Calculated properties

At the vdW-DF-cx level, neutral B in an interstitial position (B(i)) in cubic zirconium nitride (32-atom cell) shows a density of states within about 0.4 eV of the Fermi level of 0.292 states/eV per atom. According to revPBE, a (100) slab of matlockite (PbFCl) (space group P4/nmm) (4.1 Å film) has a theoretical smallest direct gap of 3.958 eV. Measurements on bulk PbFCl (P4/nmm) find a band gap of 5.2 eV (single crystal, reflection spectroscopy). According to PET-OMat-S (machine-learned potential), Cd6S3TeSe2 (space group P31m) has a transverse speed of sound in a polycrystal of 1.732 km/s and an elastic Debye temperature of 188.9 K. At the PBE level, Bi substituting for Te in PtTe2 (space group P-3m1) (1 in 18) (remark: doubtful: the average over energy may be far from the value at the Fermi level itself, and can even change the other way) shows a density of states within about 0.4 eV of the Fermi level of 0.356 states/eV per atom.